DFT-r2SCAN predicts that As4Ga3In3N2 (space group P3m1) has an elastic stiffness c44 of 33.35 GPa, a VRH Poisson's ratio of 0.285, an empirical Vickers hardness estimate of 6.102 GPa, a longitudinal sound speed in the polycrystalline material of 4.816 km/s, a transverse wave speed cT in a polycrystalline solid of 2.642 km/s and a Debye characteristic temperature from elastic data of 317.5 K.

optB88-vdW gives MoNi3 (space group Pm-3n) an E_form of -0.07 eV atom⁻¹.

WC predicts that F6OsPb (space group R-3) has a N(E) within ~0.2 eV of EF of 0.878 states/eV per atom, a near-EF spin polarization of -100 % and a largest on-site spin moment of 1.440 μ_B.

r2SCAN+rVV10 gives Xe (space group Im-3m) (at 4 GPa) a H − H_fcc of 27.98 meV atom⁻¹.

WC gives BaAu2 (space group P6/mmm) (remark: doubtful: it includes the strain energy of another functional's geometry) an E_form of -0.69 eV atom⁻¹.

Experiment gives unstrained C14H4S12 (P-1) a volume of 15.67 Å³/atom (292 K, diffraction). r2SCAN+D3(BJ) gives C14H4S12 (space group P-1) (+2.4% biaxial strain in the (010) plane) an atomic volume of 15.6 Å³ per atom.

DFT-HSE06 gives YZr8 (space group P6/mmm) (remark: doubtful: it includes the strain energy of another functional's geometry) an E_form of 0.02 eV atom⁻¹.

DFT-r2SCAN gives AgMnNaTe2 (space group Cm) (at 1.5 GPa) a theoretical energy gap of 1.16 eV.

AK13 predicts that ordered GaSe0.5S0.5 (space group P2/m) (-1% uniaxial strain along [010]) has a harmonic mean of the directional hole effective masses of 0.805 m_e.

MACE-MPA-0 (machine-learned potential) gives YbRuIn2 (space group Cmcm) a lowest optical phonon frequency at Γ (imaginary shown as negative) of 62.59 cm⁻¹.

As measured, W (Im-3m) has a volume of 15.85 Å³/atom (diffraction). LAK gives body-centered cubic W an atomic volume of 16.5 Å³ per atom.

DFT-r2SCAN predicts that Ag7Cu (space group Fm-3m) has an incompressibility of 109 GPa.

rev-vdW-DF2 predicts that FI3 (space group Cmc2_1) has a harmonic mean of the directional hole effective masses of 1.464 m_e.

DFT-HSE06 predicts that Al5As2P2Sb (space group C2) (on the lattice of Ga5P2As2Sb) has a theoretical smallest valence-to-conduction band gap at the same k-point of 2.206 eV.

DFT-r2SCAN gives RbK5P2 (space group P3m1) an elastic stiffness c33 of 33.75 GPa, an elastic stiffness c44 of 5.40 GPa, a VRH Poisson's ratio of 0.298, a longitudinal sound speed in the polycrystalline material of 3.577 km/s, a transverse wave speed cT in a polycrystalline solid of 1.919 km/s and a Debye characteristic temperature from elastic data of 193.5 K.

DFT-PBEsol gives S2TeY2 (space group P-3m1) a harmonic mean of the directional hole effective masses of 0.355 m_e, a shear modulus (VRH average) of 24.90 GPa, a modulus of elasticity (Hill average) of 66.41 GPa, an elastic stiffness c11 of 93.63 GPa and an elastic stiffness c12 of 59.31 GPa.

r2SCAN+SOC gives Hf2Sn (space group I4/mmm) (-1.5% biaxial strain in the (001) plane) an atomic volume of 21.3 Å³ per atom.

DFT (LDA) gives Ti3Pt2NiSi3 (space group P3m1) (-2% uniaxial strain along [11-20]) a theoretical energy gap of 0.79 eV.

DFT-PBEsol gives TaNb2VO10 (space group Cm) (at 4 GPa) a harmonic mean of the directional hole effective masses of 1.925 m_e.

MN12-L gives ScHfGa4 (space group F-43m) a N(E) within ~0.2 eV of EF of 0.367 states/eV per atom.

BLYP predicts that Sr2IrPtSi2 (space group P-4m2) has an incompressibility of 33 GPa.

SevenNet-l3i5 (machine-learned potential) gives F3In2 (space group C2/m) (+1.5% biaxial strain in the (001) plane) a strain-induced change in total energy of 1.168 meV atom⁻¹ and a mean in-plane stress σ∥ (positive = tensile) of 0.605 GPa.

mTASK predicts that Al2BGaP4 (space group Imm2) has a theoretical energy gap of 0.00 eV.

DFT-PBEsol gives AgGaS2 (space group P3m1) (+3% uniaxial strain along [11-20], other dimensions held) a strain-induced change in total energy of 4.863 meV atom⁻¹ and an axial stress under uniaxial loading (tensile positive) of 2.796 GPa.